| compound | symmetry | system | functional | atomic volume [Å3/atom] | observed |
|---|---|---|---|---|---|
| vacancy-ordered double perovskite Rb2SnBr6 | Fm-3m | - | GGA-PBE | 37.0 | - |
| MgPbS3Zn | Imm2, #44 | - | MACE-MPA-0+D3(BJ) (machine-learned potential) | 19.9 | - |
| ScAlAs2 | P3m1 | at 4 GPa | GGA-PBE | 24.7 | - |
| GeIr2Pt2Si3 | Pm, #6 | - | GGA-PBE | 15.3 | - |
| mercuric sulfate (HgSO4) | F-43m, #216 | 6 GPa | GGA-PBE | 23.4 | HgSO4 (Pmn21) at ambient pressure: volume = 12.65 Å³/atom (diffraction) |
| Ti2NbCN2 | I4mm | - | PET-OMat-S (machine-learned potential) | 10.4 | - |
| Pb3V | Pm-3n, #223 | - | GGA-PBEsol | 25.8 | - |
| LuScO3 | C2/m | - | WC | 12.9 | - |
| Al2NiPt3 | Pmma, #51 | - | GGA-PBE | 14.2 | - |
| MgPbSSe | R3m, #160 | 4 GPa | r²SCAN+rVV10 | 25.1 | - |
| F4MgMn | Cmmm, #65 | ε_[010] = +1%, uniaxial | PET-OMat-S (machine-learned potential) | 12.7 | - |
| lanthanum hexaboride (LaB6) | Pm-3m, #221 | ε_[001] = -1.5%, uniaxial | optB88-vdW | 10.2 | unstrained LaB6 (Pm-3m): volume = 10.26 Å³/atom (diffraction) |